Simulation summary

1. Ni2SiO4 in Pnma, #62, (100) facet: r2SCAN+U VBM depth below vacuum 5.63 eV
2. In2Ti2O7 in Fd-3m, #227, (211) facet: r²SCAN VBM depth below vacuum 6.57 eV
3. Ca2TiO4 in I4/mmm, #139, (110) facet: r²SCAN VBM depth below vacuum 6.04 eV
4. Na3BSe3 in C2/c, (11-1) surface: r²SCAN VBM depth below vacuum 4.73 eV
5. TiP2O7 in P2_1/c, #14, (12-1) facet: r2SCAN+rVV10 VBM depth below vacuum 9.08 eV
6. 2H-SiC in P63mc, (10-10) surface: r2SCAN+rVV10 VBM depth below vacuum 5.80 eV [experiment: SiC (cubic, F-43m): ionisation energy = 7 eV (photoemission threshold)]
7. FeNbO4 in P2_1/c, #14, (011) facet: r2SCAN+U VBM depth below vacuum 7.64 eV
8. SmAcBe2O5 in C2, (20-1) surface: r²SCAN (remark: 4f levels left out) VBM depth below vacuum 5.13 eV
9. chalcopyrite In0.5Ga0.5As, (110) facet: r2SCAN+rVV10 VBM depth below vacuum 5.15 eV
10. Si2BO4N in P6_3/m, #176, (10-10) facet: r2SCAN+rVV10 VBM depth below vacuum 7.78 eV
11. TiGe2O6 in P42/mnm, (110) surface: r²SCAN VBM depth below vacuum 8.05 eV
12. BaSO3 in R3m, #160, (11-20) facet: r²SCAN VBM depth below vacuum 4.86 eV
13. Nd2AlTiO5N in P21/m, (12-1) surface: r2SCAN+rVV10 (remark: 4f levels left out) VBM depth below vacuum 5.71 eV
14. CdTe3 in Im-3m, #229, (411) facet: r2SCAN+rVV10 VBM depth below vacuum 5.15 eV
15. NaMo2O4 in P-1, #2, (001) facet: r²SCAN VBM depth below vacuum 1.33 eV
16. Li3CdGeP3 in Cc, #9, (010) facet: r²SCAN VBM depth below vacuum 5.27 eV
17. beta-GaS, (0001) facet: r2SCAN+rVV10 VBM depth below vacuum 6.18 eV [experiment: GaS (P63/mmc): ionisation energy = 6.5 eV (ultraviolet photoemission in ultrahigh vacuum)]
18. Y2Bi12O14(TeO3)4TeSe2 in Fmm2, #42, (100) facet: r2SCAN+rVV10 VBM depth below vacuum 4.01 eV
19. Ca2ScNbSi2O10 in P-1, (110) surface: r²SCAN VBM depth below vacuum 6.65 eV
20. Cs2NiTe2 in Pbam, #55, (100) facet, without spin polarization: r2SCAN+rVV10 VBM depth below vacuum 2.79 eV
21. Cu2S in Pn-3m, (110) surface: r2SCAN+rVV10 VBM depth below vacuum 5.65 eV
22. HfZrRuPtSnTe in Pmm2, #25, (010) facet: r²SCAN VBM depth below vacuum 3.82 eV
23. Ag3Cu8AuO6 in C2/m, #12, (20-3) facet: r2SCAN+U VBM depth below vacuum 5.56 eV
24. beta-As2Te3 in R-3m, #166, (0001) facet: r2SCAN+rVV10 VBM depth below vacuum 4.99 eV